Computed values

Ba3Sc2Bi4 intermetallic in No. 12 (-1.5% biaxial strain in the (100) plane) was studied in DFT (PBEsol), where its atomic volume equals 36.8 Å³ per atom. rhombohedral FeBiO3 (+5.4% shear strain between [1-100] and [11-20]) was studied in r²SCAN+rVV10 (remark: doubtful), where its direction-averaged hole mass mh (harmonic mean) equals 5.248 m_e. Within HSEsol, AlBN2 in P3m1 is found to have a computed VBM–CBM gap of 5.36 eV. MoSi4C5 in No. 160 (+0.5% biaxial strain in the (0001) plane) was studied in GFN1-xTB (tight binding), where its electronic density of states near the Fermi level (within about 0.2 eV) equals 0.160 states/eV per atom. Within DFT (r2SCAN), In2Ga2Al3As7 (indium gallium aluminum arsenide) in No. 160 is found to have an atomic volume of 24.4 Å³ per atom. Within DFT (PBEsol), Al3B2As4Sb in Cm is found to have a computed VBM–CBM gap of 0.61 eV. Within DFT (r2SCAN), Ni4CuAgIn6 in P2/m (+0.8% uniaxial strain along [100]) is found to have a cell length a of 5.300 Å, a unit-cell parameter b of 8.851 Å, a c-axis length of 5.330 Å, a D_calc of 8.326 g/cm³, a mean NN distance of 2.643 Å and a shortest In–neighbor distance in the first coordination shell of 2.634 Å. Within QSGW, PbSnMgTe3 in Imm2 is found to have a computed VBM–CBM gap of 0.49 eV. Within DFT (PBEsol), Ba2ScNbO6 (barium scandium niobium oxide) in No. 38 (-4.5% biaxial strain in the (010) plane, other dimensions held) is found to have a strain energy of 70.34 meV per atom and an average in-plane stress (tensile positive) of -19.92 GPa. Mg2Cd2ZnTe5 (magnesium cadmium zinc telluride) in No. 160 was studied in DFT (r2SCAN), where its electronic density of states near the Fermi level (within about 0.2 eV) equals 0.289 states/eV per atom. AgCuO2 (silver copper oxide) in No. 14 was studied in DFT (r2SCAN), where its unit-cell parameter b equals 3.267 Å, its c-axis length equals 5.121 Å, its D_calc equals 7.302 g/cm³, its mean NN distance equals 1.934 Å and its angle between the a and c axes of the conventional cell equals 108.4 degrees. zinc-blende SiSn was studied in DFT-LDA, where its formation energy per atom equals 0.14 eV per atom. ZnBa3As2O in No. 123 (at 1 GPa) was studied in PBE0, where its computed smallest direct gap equals 1.790 eV and its median ħω of optical transitions equals 5.731 eV. HfAu2 intermetallic in No. 139 (at 9 GPa) was studied in DFT-LDA, where its electronic density of states near the Fermi level (within about 0.2 eV) equals 0.467 states/eV per atom and its avg. Fermi velocity vF equals 3.000 10⁵ m/s. Within r²SCAN+D3(BJ), C6H14Se5 in No. 5 (at 3 GPa) is found to have an average electron effective mass of 0.87 m_e. Within GLLB-SC, LiYTi2O6 (lithium yttrium titanium oxide) in No. 146 is found to have a computed smallest direct gap of 5.556 eV. HfNb3N2 in P4mm was studied in PET-OMat-S (machine-learned potential) (remark: without LO-TO splitting), where its highest optical phonon frequency at Γ equals 607 cm^-1. NaCuSe in Cmme was studied in MACE-MPA-0 (machine-learned potential) (remark: doubtful: it relaxed to a cell whose proportions differ from the given one's by over 8%), where its atomic volume equals 25.4 Å³ per atom. As measured, NaCuSe (P4/nmm) has a volume of 19.11 Å³/atom (diffraction). Within PET-MAD-S 1.6+D3(BJ) (machine-learned potential), fcc Ar is found to have an atomic volume of 37.2 Å³ per atom. Within DFT (r2SCAN), CuAuAl2Se4 (copper gold aluminum selenide) in No. 82 (at 2 GPa) is found to have an average electron effective mass of 0.14 m_e. Sc5Bi4Te (scandium bismuth telluride) in No. 71 was studied in PET-MAD-S 1.6 (machine-learned potential), where its Voigt–Reuss–Hill shear modulus equals 30.07 GPa, its E_Hill equals 76.87 GPa, its ν_VRH equals 0.278, its longitudinal sound velocity vl (polycrystalline) equals 3.659 km/s, its speed of sound (shear waves, polycrystal) equals 2.029 km/s and its elastic Debye temperature θD equals 224.3 K. MoLa4SbSe2 in No. 10 was studied in PBEsol+SOC, where its electronic density of states near the Fermi level (within about 0.2 eV) equals 0.656 states/eV per atom, its largest on-site spin moment equals 0.785 μ_B and its maximum absolute m_orb over all atomic sites equals 0.009 μ_B. Ti4IrRh3As4 (titanium iridium rhodium arsenide) in No. 215 was studied in DFT-LDA, where its atomic volume equals 16.3 Å³ per atom. TaNb3W2Mo6 intermetallic in No. 71 (at 3 GPa) was studied in SOGGA, where its electronic density of states near the Fermi level (within about 0.4 eV) equals 0.515 states/eV per atom. Within optB86b-vdW, Ag2GeS3 in No. 36 is found to have a computed smallest direct gap of 0.790 eV. When it is measured, the smallest direct gap is 2.13 eV (powder, UV-vis diffuse reflectance). TaTiMn4B2 (tantalum titanium manganese boride) in No. 38 (+0.8% uniaxial strain along [100]) was studied in DFT (PBEsol), where its cell length a equals 6.650 Å, its unit-cell parameter b equals 2.917 Å, its c-axis length equals 8.712 Å, its D_calc equals 9.239 g/cm³, its mean NN distance equals 2.159 Å and its shortest B–neighbor distance in the first coordination shell equals 2.087 Å. CdCoAl4O8 (cadmium cobalt aluminum oxide) in No. 216 was studied in r²SCAN+rVV10, where its atomic volume equals 9.9 Å³ per atom. TePCl in P3m1 was studied in r²SCAN+D3(BJ), where its formation energy per atom equals -0.19 eV per atom. NbAlN (niobium aluminum nitride) in No. 129 was studied in DFT (PBEsol) (remark: without LO-TO splitting), where its highest optical phonon frequency at Γ equals 554 cm^-1. Within TM, CsCd4Bi3 intermetallic in No. 123 is found to have a R(589 nm) of 53.02 %, a n at 589 nm of 4.170, an extinction coefficient κ (λ = 589 nm) of 2.963, a n at 193 nm of 0.531 and an extinction coefficient κ (λ = 193 nm) of 1.649. Within DFT (PBEsol), HfNb2P (hafnium niobium phosphide) in No. 63 (+3% biaxial strain in the (001) plane) is found to have an electronic density of states near the Fermi level (within about 0.2 eV) of 0.441 states/eV per atom, a strain energy of 27.30 meV per atom and an average in-plane stress (tensile positive) of 8.481 GPa. Xe in No. 229 (at 4 GPa) was studied in rVV10, where its atomic volume equals 41.7 Å³ per atom.